{"compound": "monoclinic TiTe3", "space_group": "P2_1/m, no. 11", "method": "PBEsol+DMFT at 600 K with a fixed double counting, paramagnetic", "charge gap of the paramagnetic DMFT solution [eV]": 0.0, "DMFT mass enhancement": 1.08, "γ per formula unit (DMFT) [mJ/(mol K²)]": 4.2, "instantaneous local moment from dynamical mean-field theory [μB]": 1.59, "local magnetic moment at long times in dynamical mean-field theory [μB]": 0.06}
{"compound": "cubic SnFeNb", "space_group": "F-43m, no. 216", "system": "j: 0.4, double counting: fixed, bands: pbesol, kelvin: 600", "method": "PBEsol+DMFT at 600 K with J = 0.4 eV and a fixed double counting, paramagnetic", "charge gap of the paramagnetic DMFT solution [eV]": 0.0, "DMFT mass enhancement": 1.54, "γ per formula unit (DMFT) [mJ/(mol K²)]": 19.1, "largest PM-state long-lived site magnetic moment along one axis calculated with DMFT [μB]": 0.57, "largest instantaneous local magnetic moment along one axis from DMFT [μB]": 1.72}
{"compound": "monoclinic MnVLu2C3", "space_group": "Cm, no. 8", "system": "double counting: fixed, bands: r2scan, kelvin: 600", "method": "r2SCAN+DMFT at 600 K with a fixed double counting, paramagnetic", "charge gap of the paramagnetic DMFT solution [eV]": 0.0, "DMFT mass enhancement": 1.50, "γ per formula unit (DMFT) [mJ/(mol K²)]": 12.2, "largest PM-state long-lived site magnetic moment along one axis calculated with DMFT [μB]": 0.42, "largest instantaneous local magnetic moment along one axis from DMFT [μB]": 1.92}
{"compound": "orthorhombic Fe3Lu2Si4", "space_group": "Cmcm, no. 63", "system": "double counting: fixed, bands: pbesol, kelvin: 600", "method": "PBEsol+DMFT at 600 K with a fixed double counting, paramagnetic", "charge gap of the paramagnetic DMFT solution [eV]": 0.0, "DMFT mass enhancement": 2.39, "γ per formula unit (DMFT) [mJ/(mol K²)]": 58.2, "largest PM-state long-lived site magnetic moment along one axis calculated with DMFT [μB]": 1.20, "largest instantaneous local magnetic moment along one axis from DMFT [μB]": 2.03}
{"compound": "hexagonal Cr2TiHfGe2", "space_group": "P-62m, no. 189", "system": "double counting: fixed, bands: pbesol, kelvin: 600", "method": "PBEsol+DMFT at 600 K with a fixed double counting, paramagnetic", "charge gap of the paramagnetic DMFT solution [eV]": 0.0, "DMFT mass enhancement": 3.10, "γ per formula unit (DMFT) [mJ/(mol K²)]": 92.5, "local magnetic moment at long times in dynamical mean-field theory [μB]": 1.84, "instantaneous local moment from dynamical mean-field theory [μB]": 2.69}
{"compound": "cubic Pt4FeTm", "space_group": "F-43m, no. 216", "system": "double counting: fixed, bands: pbesol, kelvin: 600", "method": "PBEsol+DMFT at 600 K with a fixed double counting, paramagnetic", "remark": "4f levels left out; 4f moments left out", "charge gap of the paramagnetic DMFT solution [eV]": 0.0, "largest PM-state long-lived site magnetic moment along one axis calculated with DMFT [μB]": 2.90, "largest instantaneous local magnetic moment along one axis from DMFT [μB]": 2.99}
{"compound": "hexagonal VNi2Sb", "space_group": "P6_3/mmc, no. 194", "system": "double counting: fixed, bands: r2scan, kelvin: 600", "method": "r2SCAN+DMFT at 600 K with a fixed double counting, paramagnetic", "charge gap of the paramagnetic DMFT solution [eV]": 0.0, "largest PM-state long-lived site magnetic moment along one axis calculated with DMFT [μB]": 0.82, "largest instantaneous local magnetic moment along one axis from DMFT [μB]": 2.15}
{"compound": "trigonal Ru2Co", "space_group": "P-3m1, no. 164", "system": "double counting: fixed, bands: pbesol, kelvin: 600", "method": "PBEsol+DMFT at 600 K with a fixed double counting, paramagnetic", "charge gap of the paramagnetic DMFT solution [eV]": 0.0, "DMFT mass enhancement": 1.96, "γ per formula unit (DMFT) [mJ/(mol K²)]": 24.4, "largest PM-state long-lived site magnetic moment along one axis calculated with DMFT [μB]": 0.89, "largest instantaneous local magnetic moment along one axis from DMFT [μB]": 1.67}
{"compound": "orthorhombic Ga3Mn4Nb2C3", "space_group": "Cmcm, no. 63", "system": "double counting: fixed, bands: r2scan, kelvin: 600", "method": "r2SCAN+DMFT at 600 K with a fixed double counting, paramagnetic", "charge gap of the paramagnetic DMFT solution [eV]": 0.0, "largest PM-state long-lived site magnetic moment along one axis calculated with DMFT [μB]": 1.21, "largest instantaneous local magnetic moment along one axis from DMFT [μB]": 2.29}
{"compound": "Heusler GaMnCo2", "space_group": "Fm-3m, no. 225", "system": "double counting: fixed, bands: pbesol, kelvin: 600", "method": "PBEsol+DMFT at 600 K with a fixed double counting, paramagnetic", "charge gap of the paramagnetic DMFT solution [eV]": 0.0, "local magnetic moment at long times in dynamical mean-field theory [μB]": 3.29, "instantaneous local moment from dynamical mean-field theory [μB]": 3.5, "experiment": "GaMnCo2 (Fm-3m): band gap 0 eV (a metal, no gap)"}
{"compound": "Fe3Zn", "space_group": "Fm-3m", "system": "double counting: fixed, bands: pbesol, kelvin: 600", "method": "PBEsol+DMFT at 600 K with a fixed double counting, paramagnetic", "charge gap of the paramagnetic DMFT solution [eV]": 0.0, "largest PM-state long-lived site magnetic moment along one axis calculated with DMFT [μB]": 2.22, "largest instantaneous local magnetic moment along one axis from DMFT [μB]": 2.54}
{"compound": "cubic V2CuSe4", "space_group": "Fd-3m, no. 227", "system": "j: 0.4, double counting: fixed, bands: r2scan, kelvin: 600", "method": "r2SCAN+DMFT at 600 K with J = 0.4 eV and a fixed double counting, paramagnetic", "charge gap of the paramagnetic DMFT solution [eV]": 0.0, "largest PM-state long-lived site magnetic moment along one axis calculated with DMFT [μB]": 1.17, "largest instantaneous local magnetic moment along one axis from DMFT [μB]": 1.95}
{"compound": "hexagonal Tc6Ba5O18", "space_group": "P-6m2, no. 187", "system": "double counting: following, bands: r2scan, kelvin: 600", "method": "r2SCAN+DMFT at 600 K, paramagnetic", "charge gap of the paramagnetic DMFT solution [eV]": 0.0, "instantaneous local moment from dynamical mean-field theory [μB]": 2.29}
{"compound": "rock-salt MnO", "space_group": "Fm-3m", "system": "double counting: following, kelvin: 600", "method": "PBEsol+DMFT at 600 K, paramagnetic", "charge gap of the paramagnetic DMFT solution [eV]": 2.9, "largest PM-state long-lived site magnetic moment along one axis calculated with DMFT [μB]": 4.80, "largest instantaneous local magnetic moment along one axis from DMFT [μB]": 4.85, "experiment": "MnO (Fm-3m): band gap 3.7 eV"}
{"compound": "La2Co3CuGe4", "space_group": "P-4m2", "method": "r2SCAN+DMFT at 600 K with a fixed double counting, paramagnetic", "charge gap of the paramagnetic DMFT solution [eV]": 0.0, "largest instantaneous local magnetic moment along one axis from DMFT [μB]": 1.50, "largest PM-state long-lived site magnetic moment along one axis calculated with DMFT [μB]": 0.66}
{"compound": "monoclinic Co3Cr2H6", "space_group": "C2/m, no. 12", "system": "double counting: fixed, bands: r2scan, kelvin: 600", "method": "r2SCAN+DMFT at 600 K with a fixed double counting, paramagnetic", "charge gap of the paramagnetic DMFT solution [eV]": 0.0, "largest PM-state long-lived site magnetic moment along one axis calculated with DMFT [μB]": 1.06, "largest instantaneous local magnetic moment along one axis from DMFT [μB]": 2.31}